We ran PET-OMat-S+D3(BJ) (machine-learned potential) on In2Sb2S3Se3 (R3m) (at 1 GPa) and found that its cell volume per atom is 24 Å³/atom. We ran r2SCAN+rVV10 on a two-dimensional (2D) nanosheet of ordered InSe0.5S0.5 (remark: doubtful) and found that its ionization energy is 6.5 eV. When ZrTaCoSi2 (I-4m2) (-2% biaxial strain in the (001) plane) is calculated with GGA-PBE, the unit-cell parameter a is 3.735 Å, the c-axis length is 11.23 Å, the density is 8.212 g/cm³, the average nearest-neighbour interatomic distance is 2.502 Å, the distance from cobalt to the closest atom in its first coordination shell is 2.488 Å and the largest Co–ligand distance in the first coordination shell is 2.641 Å. When Ge3PbSe4 (Pm) (+3% (001) biaxial strain) is calculated with LDA (remark: doubtful), the electron effective mass m* is 0.30 m₀. When cinnabar-type mercury(II) selenide (+0.75% (0001) biaxial strain) is calculated with GW (G0W0@PBE), the calculated bandgap is 1.2 eV. When unstrained HgSe (F-43m) is measured, the band gap is 0.0 eV (zero-gap material). We ran HSE06@PBE on Lu2CaS4 (Fd-3m) and found that its calculated min. direct gap is 3.713 eV. We ran GGA-PBE on Al2AsP (P-4m2) and found that its incompressibility is 75 GPa. When Al3Co2Ni2 (R-3m) (-1.2% (0001) biaxial strain) is calculated with GGA-PBE, the near-Fermi-level density of states (DOS, window half-width ≈ 0.2 eV) is 1.090 states/eV per atom, the DOS spin polarization near E_F is -45.13 % and the largest local spin magnetic moment μ_spin is 1.098 Bohr magnetons. We ran PET-OMAD-S (machine-learned potential) on OS3Zn4 (Cm) (-1.2% (010) biaxial strain) and found that its cell volume per atom is 17 Å³/atom. We ran GGA-PBEsol on Hf2O8TaTi (P2) and found that its density is 7.559 g/cm³, its average nearest-neighbour interatomic distance is 1.997 Å, its unit-cell parameter a is 5.573 Å, its lattice parameter b is 5.568 Å, its c-axis length is 5.764 Å and its interaxial angle β in the conventional cell is 118.8 deg. When ordered MnPS1.5Se1.5 (R3) (+1% (0001) biaxial strain) is calculated with HSE, the calculated min. direct gap is 2.632 eV and the largest local spin magnetic moment μ_spin is 4.473 Bohr magnetons. Measurements on unstrained MnPS1.5Se1.5 (alloy, layered rhombohedral, MnPSe3 type, R-3) find an ordered moment of 4.37 μB (for Mn, 15 K, neutron magnetic PDF). When CSi5Sn2 (P-42m) is calculated with SevenNet-0 (machine-learned potential) (remark: without LO-TO splitting), the top zone-centre optical mode is 585 cm⁻¹. We ran rSCAN on ordered Sc0.25Ga0.25Al0.5N (P4/mmm) and found that its calculated min. direct gap is 1.234 eV. When TaMoSe4 (P-6m2) (+2.4% uniaxial strain along [1-100]) is calculated with optB88-vdW, the near-Fermi-level density of states (DOS, window half-width ≈ 0.2 eV) is 0.439 states/eV per atom. We ran PET-OMAD-S (machine-learned potential) on AlAsIn2P2 (I-4m2) and found that its ΔH_f is -0.3 eV atom⁻¹. We ran HSE06@PBE on cubic tripotassium bismuthide and found that its calculated min. direct gap is 0.740 eV. We ran GGA-PBE on dilithium oxide (Li2O) (Pn-3m) (remark: without LO-TO splitting) and found that its top zone-centre optical mode is 735 cm⁻¹. Measurements on Li2O (antifluorite, Fm-3m) find a highest zone-centre phonon of 520 cm⁻¹ (powder, Raman spectroscopy). We ran GGA-PBEsol on SnSi2 (P-3m1) and found that its cell volume per atom is 24 Å³/atom. When Mo3N2 (R3m) is calculated with LDA, the near-Fermi-level density of states (DOS, window half-width ≈ 0.2 eV) is 0.537 states/eV per atom. We ran GGA-PBEsol on AlFe2Mo (I4/mmm) (+0.75% (001) biaxial strain) and found that its cell volume per atom is 12 Å³/atom. We ran GGA-PBEsol on Cu3Ni3Sn2 (Pmm2) (uniaxially strained by +3.6% along [001]) and found that its near-Fermi-level density of states (DOS, window half-width ≈ 0.2 eV) is 0.580 states/eV per atom. When KO3Sn (P4mm) (applied [100]–[001] shear of +5.4%) is calculated with PET-MAD-S 1.6 (machine-learned potential), the E_strain is 3.826 meV/atom and the tangential stress is 1.398 GPa. When O9Pb3Ti2Zr (Pmm2) (+2% equibiaxial strain in (100), other strain components zero) is calculated with r²SCAN (remark: doubtful), the hole effective mass (harmonic mean over directions) is 0.593 m₀. When AlN3ScY (P3m1) (in the ScInAlN3 lattice) is calculated with GW (G0W0@PBE), the calculated bandgap is 0.8 eV. We ran LAK on PdPtAsI (P3m1) (remark: doubtful) and found that its average Fermi velocity is 3.262 10⁵ m/s. We ran PBE0@PBE on cubic strontium zirconium trioxide (P = 6 GPa) and found that its calculated bandgap is 6.0 eV. When ordered NaBr0.75Cl0.25 (Pm-3m) (P = 0.5 GPa) is calculated with GGA-PBEsol, the electron effective mass m* is 0.32 m₀. We ran LDA on In5P2Sb3 (Imm2) (+2% uniaxial strain along [010]) and found that its cell volume per atom is 30 Å³/atom. When Fe6Pd5Pt (P4/mmm) is calculated with MACE-MPA-0 (machine-learned potential), the lowest zone-centre optic mode frequency (negative when imaginary) is 41.50 cm⁻¹. When ordered Ge0.4Si0.6 (C2/m) (+2.4% (001) biaxial strain) is calculated with PET-OMAD-S (machine-learned potential), the cell volume per atom is 22 Å³/atom. We ran PET-MAD-S 1.6 (machine-learned potential) on As5GaIn6N2 (R3m) and found that its lowest zone-centre optic mode frequency (negative when imaginary) is 26.01 cm⁻¹. When CaO6PbZr2 (Pmm2) (P = 2.5 GPa) is calculated with SevenNet-0 (machine-learned potential), the cell volume per atom is 15 Å³/atom.